Mo2As2O (R-3m), +1.5% uniaxial strain along [0001]; r2SCAN; theoretical band gap: 0.00 eV
ordered SrZn2.5Cd2.5 (P-6m2); PBE; electronic DOS in a window of about ±0.4 eV centered on the Fermi energy: 0.422 states/eV per atom
Al2GaInO6 (R3), +1% biaxial strain in the (0001) plane; r2SCAN; theoretical band gap: 3.40 eV
Sn2Ag3Ni3 (Pm); PBE; atomic volume: 16.3 Å^3/atom
beta-Ge3N4 (P63/m), -0.75% biaxial strain in the (0001) plane; HSE06@PBE; theoretical band gap: 3.76 eV
BaSrTiSnO6 (Pmmm), -1.2% biaxial strain in the (100) plane; LDA (remark: doubtful); me*: 1.61 mₑ
Ba2TiSnO6 (P4/mmm), -3% biaxial strain in the (110) plane, other dimensions held; LDA (remark: doubtful); E_strained − E_unstrained: 35.92 meV atom⁻¹
Au3AgSe2 (R-3m); PBEsol; electronic DOS in a window of about ±0.2 eV centered on the Fermi energy: 0.433 states/eV per atom
wurtzite MgS (P63mc); MACE-MPA-0 (machine-learned potential); Voigt–Reuss–Hill shear modulus: 19.26 GPa; VRH-averaged elastic modulus E: 51.70 GPa; elastic constant C11: 81.83 GPa; elastic constant C12: 46.31 GPa; elastic constant C13: 40.12 GPa; elastic constant C33: 76.47 GPa
W15Co (Pm-3m); EAM (force field) (remark: without LO-TO splitting); highest phonon wavenumber at q = 0 (without LO–TO splitting): 241 1/cm
ZrO2 (P42/nmc), at 1.5 GPa; PET-MAD-S 1.6 (machine-learned potential); atomic volume: 11.2 Å^3/atom [lab value: ZrO2 (P42/nmc) at ambient pressure: volume 11.13 Å³/atom (diffraction)]
MnSbTe3 (C2/m); LDA; atomic volume: 28.2 Å^3/atom